First-principles data

Calculations on Pb4SSe3 [Imma] with r²SCAN (remark: doubtful: the cells may differ in a second way, such as a distortion that only some of them made, so their differences needn't come from the stated change) yield a V/N of 29 A^3/atom.

Calculations on MgCdS2 [No. 166] (+0.75% biaxial strain in the (0001) plane) with PET-OMat-S (machine-learned potential) yield a V/N of 20 A^3/atom.

Calculations on WMoN2 [No. 156] (-0.75% biaxial strain in the (0001) plane) with LDA yield a V/N of 10 A^3/atom.

With PBE, we obtain for Sn3SSeTe [No. 44] a V/N of 29 A^3/atom.

With PBE, we obtain for TiCrAlC [No. 164] (-1% biaxial strain in the (0001) plane) a V/N of 12 A^3/atom.

Calculations on Pt3Zn3Sn2 [No. 25] with PBE yield a V/N of 18 A^3/atom.

With PBE, we obtain for Sr2SnTiO6 [Fm-3m] a V/N of 13 A^3/atom.

Calculations on La2O2Se [P-3m1] with PBEsol yield a V/N of 20 A^3/atom. Experiment gives it a volume of 20.44 Å³/atom (diffraction).

Calculations on Bi3SbO7 [P-1] with PBE yield a V/N of 15 A^3/atom. When Bi3SbO7 (P-1) is measured, the volume is 14.88 Å³/atom (diffraction).

With SevenNet-l3i5 (machine-learned potential), we obtain for Mn3Co3GaSn [No. 99] a V/N of 12 A^3/atom.

With PBE+D3(BJ), we obtain for cubic BaCl2 [No. 225] a V/N of 33 A^3/atom. When it is measured, the volume is 32.95 Å³/atom (diffraction).

With PET-OMat-S (machine-learned potential), we obtain for NaLiTaNbO6 [No. 146] (+1.5% biaxial strain in the (0001) plane) a V/N of 12 A^3/atom.